{"compound": "orthorhombic RhZrSi", "space_group": "Pnma", "method": "DFT-r2SCAN", "B_0 [GPa]": 192}
{"compound": "orthorhombic AuPd₅Ta₄", "space_group": "Cmmm", "method": "PET-OMat-S (machine-learned potential)", "B_0 [GPa]": 180}
{"compound": "monoclinic GaInB₃Sb₅", "space_group": "Cm", "method": "MACE-MPA-0 (machine-learned potential)", "B_0 [GPa]": 69}
{"compound": "monoclinic ThCdK₂Te₄", "space_group": "P2/m", "method": "PET-MAD-S 1.6 (machine-learned potential)", "B_0 [GPa]": 27}
{"compound": "tetragonal Al₂Ag₄TiSc", "space_group": "P4/mmm", "method": "PET-OMat-S (machine-learned potential)", "B_0 [GPa]": 102}
{"compound": "tetragonal ordered Ti₃RuZn₁.₅Cd₀.₅", "space_group": "I4mm", "method": "DFT-PBEsol", "B_0 [GPa]": 148}
{"compound": "orthorhombic ordered Hf₀.₂₅Zr₀.₅Ti₀.₂₅N", "space_group": "Cmmm", "method": "DFT-PBEsol", "B_0 [GPa]": 271}
{"compound": "rhombohedral ordered Sr₀.₅Ca₀.₅F", "space_group": "R3̄m", "method": "DFT-HSE06", "B_0 [GPa]": 43}
{"compound": "tetragonal AlNaSe₂", "space_group": "I4̄2d", "method": "PET-OMAD-S (machine-learned potential)", "B_0 [GPa]": 29}
{"compound": "Sr2PdLiN", "space_group": "P4/mmm", "method": "DFT-HSE06", "B_0 [GPa]": 49}
{"compound": "Ta2NbGe2", "space_group": "P4/mbm", "method": "PET-OMAD-S (machine-learned potential)", "B_0 [GPa]": 184}
{"compound": "orthorhombic Pt₄MoTa", "space_group": "Pmmm", "method": "DFT-HSE06", "B_0 [GPa]": 295}
{"compound": "4H-SiC", "system": "2.5 GPa", "method": "PET-OMAD-S (machine-learned potential)", "B_0 [GPa]": 223, "measured": "SiC (4H, P63mc) at ambient pressure: bulk modulus 220 GPa (300 K, adiabatic, from measured elastic constants)"}
{"compound": "Cu2GaScS4", "space_group": "I-42m", "method": "MACE-MPA-0 (machine-learned potential)", "B_0 [GPa]": 70}
{"compound": "orthorhombic ordered CaZn₂Al₀.₅Ga₁.₅", "space_group": "C222", "method": "PET-OMAD-S (machine-learned potential)", "B_0 [GPa]": 61}
{"compound": "tetragonal Zn₂HfGe", "space_group": "P4/mmm", "method": "DFT-HSE06", "B_0 [GPa]": 108}
{"compound": "monoclinic TiSnO₃", "space_group": "P2₁/m", "method": "rVV10", "B_0 [GPa]": 46, "measured": "TiSnO3 (R-3): bulk modulus 23 GPa (synchrotron powder diffraction in a diamond anvil cell to 19 GPa)"}
{"compound": "orthorhombic ordered Ba₀.₅Ca₀.₅AgSn", "space_group": "Imm2", "method": "DFT-HSE06", "B_0 [GPa]": 44}
{"compound": "orthorhombic GaZrSc₂", "space_group": "Pmmm", "method": "DFT-PBEsol", "B_0 [GPa]": 77}
{"compound": "hexagonal Mg₃ZnSr₃Si₂", "space_group": "P6̄2m", "method": "DFT-PBEsol", "B_0 [GPa]": 42}
{"compound": "trigonal Al₃Ga₂InSb₆", "space_group": "P3m1", "method": "PET-MAD-S 1.6+D3(BJ) (machine-learned potential)", "B_0 [GPa]": 50}
{"compound": "orthorhombic ordered CaSe₀.₂₅Te₀.₇₅", "space_group": "Cmmm", "method": "SevenNet-l3i5 (machine-learned potential)", "B_0 [GPa]": 37}
{"compound": "CsRbLi4AsP", "space_group": "Pmm2", "method": "DFT-PBEsol", "B_0 [GPa]": 21}
{"compound": "tetragonal NbTi₄HfN₆", "space_group": "P4/mmm", "method": "PET-OMAD-S (machine-learned potential)", "B_0 [GPa]": 255}
{"compound": "trigonal Li₂TeI₆", "space_group": "P3̄1m", "method": "MACE-MPA-0+D3(BJ) (machine-learned potential)", "B_0 [GPa]": 14}
{"compound": "monoclinic CaAs₂", "space_group": "P2₁/m", "method": "DFT (LDA)", "B_0 [GPa]": 54}
{"compound": "tetragonal AuBaGe₃", "space_group": "I4mm", "method": "MACE-MPA-0 (machine-learned potential)", "B_0 [GPa]": 61}
{"compound": "rhombohedral GaCdSbTe", "space_group": "R3m", "method": "DFT-PBEsol", "B_0 [GPa]": 45}
{"compound": "YLaIrZn", "space_group": "F-43m", "method": "DFT-PBEsol", "B_0 [GPa]": 92}
{"compound": "Ta7Mo", "space_group": "P4/mmm", "method": "PET-OMat-S (machine-learned potential)", "B_0 [GPa]": 190}
{"compound": "orthorhombic Cu₃TaTi₂", "space_group": "Pmmm", "method": "HSE12s", "remark": "doubtful: it relaxed to a cell whose proportions differ from the given one's by over 8%", "B_0 [GPa]": 140}
{"compound": "hexagonal AlAgSc", "space_group": "P6̄m2", "method": "DFT-PBEsol", "B_0 [GPa]": 92}